According to HISS, an ultrathin sheet of VMgI4 (P2/m) (1L nanosheet) has a calculated band gap of 4.51 eV. At the r2SCAN level, the (010) surface of GeSiC (Cm) (8.3 Å film) (remark: doubtful: the cell may not be fully relaxed) shows a work function φ of 4.51 eV. At the LDA level, a neutral manganese vacancy in Cr2MnSe4 (P-1) (supercell size: 28 atoms, reference: pure elements) (remark: doubtful: it includes the strain energy of another functional's geometry) shows a defect formation energy of 0.68 eV. At the HSE06 level, Au2Ca3SrP2 (Cm) shows an E_form of -0.91 eV atom⁻¹. At the HSE03 level, PtHfS3Se (Pm) shows an average electron effective mass of 0.44 m_e. According to PBEsol, lead replacing silicon in ditantalum silicide (I4/mcm) (1/8 substitution) has an energy of substitution of 4.66 eV. At the BEEF-vdW level, a neutral palladium vacancy in PdScSi (P31m) (cell size N_atoms = 27) shows an electronic density of states near the Fermi level (within about 0.4 eV) of 0.564 states/eV per atom. According to r2SCAN+SOC, a TaHf2VC4(11-20) slab (R-3m) (6.3 Å slab) (remark: doubtful: it includes the strain energy of another functional's geometry) has a specific surface energy of 3.39 J/m². At the PBEsol+DMFT level, a MnK2I5(100) slab (I4mm) (12.5 Å slab) shows a maximum PM-phase persistent d-shell moment of 4.395 μB and a largest unscreened (instantaneous) d-shell local moment of 4.467 μB. At the r2SCAN level, a neutral N interstitial in MgPd3Au12 (P4/mmm) (32-atom cell, from the pure elements) shows a defect formation energy of 2.79 eV. According to rVV10, a neutral oxygen interstitial defect in Sn2Ti2ZrS10 (P3m1) (cell size N_atoms = 45) (remark: doubtful: the cells may differ in a second way, such as a distortion that only some of them made, so their differences needn't come from the stated change) has a calculated width of the largest electronic gap close to E_F of 0.237 eV and a calculated HOMO-LUMO energy gap ΔE_HL of 0.237 eV. At the PBEsol level, a (110) film of Nb4VC5 (about 9 Å thick ({321} on the underlying cubic axes)) shows a lattice constant a of 5.383 Å, a lattice parameter b of 6.949 Å, an average nearest-neighbor distance of 2.061 Å and a distance between the outermost atomic planes of 7.907 Å. At the r2SCAN level, Na substituting for Nb in Nb3Te (Pm-3n) (1 in 24) shows an energy of substitution of 2.45 eV. At the r2SCAN level, α-nickel molybdate shows a lattice constant a of 9.559 Å, a lattice parameter b of 8.747 Å, a cell length c of 7.626 Å and a β (conventional cell) of 114.0 deg. Experimentally, it has a = 9.592, b = 8.755, c = 7.655 Å (powder, X-ray diffraction, on the paper's own axes). According to r2SCAN, the (110) surface of Zr5Ru4Ni (P4/mmm) (4.5 Å film) has an average nearest-neighbor distance of 2.605 Å, a film thickness measured between the outermost atomic centers of 2.315 Å and a minimum interatomic distance of 2.535 Å. According to TM, the (110) surface of BaCa4Te5 (C2/m) (8.6 Å film) (remark: doubtful: it includes the strain energy of another functional's geometry) has a specific surface energy of 0.76 J/m².